{"compound": "Sc4In2O9", "space_group": "Cm", "method": "AM05", "calculated band gap [eV]": 2.82}
{"compound": "tetragonal Pd2Si2Th", "space_group": "No. 139", "system": "Li_Pd defect, 1 out of 10", "method": "DFT (r2SCAN)", "density of states within about 0.4 eV of the Fermi level [states/eV per atom]": 0.416}
{"compound": "orthorhombic Ge2IrNiTi2", "space_group": "No. 31", "method": "DFT (r2SCAN)", "formation energy [eV/atom]": -0.73}
{"compound": "monoclinic AlAsIn5N4P", "space_group": "No. 8", "method": "DFT-LDA", "density of states within about 0.4 eV of the Fermi level [states/eV per atom]": 0.070, "energy of mixing from In5AlN4P2 and In5AlN4As2 in the Cm structure [meV/atom]": -0.796}
{"compound": "ordered Zr0.5Ti0.5Si", "system": "slab model of the (100) surface, roughly 7 angstroms thick, using the ordered phase's crystallographic axes, outermost titanium atoms replaced by tungsten", "method": "DFT (PBEsol)", "work function [eV]": 4.10}
{"compound": "tetragonal Co2Fe5Ni3", "space_group": "No. 123", "system": "Zn_Fe defect (next to 8 Co and 4 Fe), 20% Zn doping", "method": "DFT (PBEsol)", "density of states within about 0.4 eV of the Fermi level [states/eV per atom]": 1.033, "spin polarisation near the Fermi level [%]": -32.78, "net spin moment of the cell [μB]": 14.37, "largest spin moment on one atom [μB]": 2.589}
{"compound": "orthorhombic As2Ga3N", "space_group": "No. 36", "method": "DFT (PBEsol)", "volume [Å³/atom]": 18.1}
{"compound": "RhCuAl4", "space_group": "I422", "method": "RPBE", "density of states within about 0.4 eV of the Fermi level [states/eV per atom]": 0.417}
{"compound": "Sb2Se2Te", "space_group": "R3m", "system": "sheet, 1 layer", "method": "PET-MAD-S 1.6+D3(BJ) (machine-learned potential)", "cleavage energy [J/m2]": 0.37}
{"compound": "orthorhombic ordered W0.5Mo0.5GeSi", "space_group": "No. 65", "method": "DFT (r2SCAN)", "lattice constant a [Å]": 4.625, "lattice constant b [Å]": 7.999, "lattice constant c [Å]": 4.614}
{"compound": "rhombohedral AlGaO3", "space_group": "No. 146", "system": "Cl_O defect (site 2 of 2), 1 out of 24", "method": "RPBE", "calculated widest gap near the Fermi level [eV]": 3.518, "calculated gap between filled and empty levels [eV]": 0.000, "expt.": "AlGaO3 (alloy, R-3c): band gap 6.45 eV (film, XPS energy-loss onset)"}
{"compound": "tetragonal BaO6PbTi2", "space_group": "No. 123", "method": "DFT (PBEsol)", "calculated band gap [eV]": 1.88}
{"compound": "wurtzite AlN", "space_group": "P63mc", "system": "(10-10) surface, 13.5 Å film", "method": "DFT (PBEsol)", "calculated band gap [eV]": 2.66, "expt.": "bulk AlN (adamantine, P63mc): band gap 6.2 eV (300 K)"}
{"compound": "MgO", "system": "(10-10) film, about 12 Å thick, with Zn for the outermost Mg", "method": "DFT (r2SCAN)", "calculated smallest direct gap [eV]": 3.182}
{"compound": "hexagonal AsFe6P2", "space_group": "No. 174", "method": "DFT (PBEsol)", "calculated band gap [eV]": 0.00}
{"compound": "(010)-oriented orthorhombic K2PtS2 surface", "space_group": "No. 71", "system": "13.7 Å thick film", "method": "DFT-LDA", "surface energy [J/m2]": 0.58}
{"compound": "(110)-oriented tetragonal ordered CdS0.5Se0.5 surface", "space_group": "No. 123", "system": "5.5 Å thick film", "method": "DFT (r2SCAN)", "calculated band gap [eV]": 1.11}
{"compound": "monoclinic ordered Sn0.5Ge0.5SSe", "space_group": "No. 6", "system": "nanosheet, 2-layer", "method": "PBE0@PBE", "calculated smallest direct gap [eV]": 1.610}
{"compound": "LaIrSi3", "space_group": "I4mm", "method": "DFT (PBE)", "density of states within about 0.4 eV of the Fermi level [states/eV per atom]": 0.325}
{"compound": "(11-20)-oriented rhombohedral ordered PbS0.75Se0.25 surface", "space_group": "No. 166", "system": "8.4 Å thick film", "method": "DFT (PBEsol)", "electron affinity [eV]": 3.45}
{"compound": "(11-20)-oriented hexagonal manganese bismuth surface", "space_group": "No. 194", "system": "8.6 Å thick film", "method": "DFT (PBE)", "mean distance to the nearest neighbour [Å]": 2.820, "distance between the film's outermost nuclei [Å]": 6.649, "shortest distance between two atoms [Å]": 2.815}
{"compound": "monoclinic NNbO", "space_group": "No. 12", "method": "vdW-DF-cx", "remark": "doubtful", "mean electron effective mass [m_e]": 1.15}
{"compound": "(101)-oriented tetragonal BrClTi surface", "space_group": "No. 129", "system": "10.8 Å thick film", "method": "WC", "remark": "doubtful: it includes the strain energy of another functional's geometry", "surface energy [J/m2]": 0.05}
{"compound": "rock-salt PbSe", "space_group": "Fm-3m", "system": "Ge substituting for Pb, 1 in 16", "method": "DFT-LDA", "remark": "doubtful: it includes the strain energy of another functional's geometry", "substitution energy [eV]": 0.99}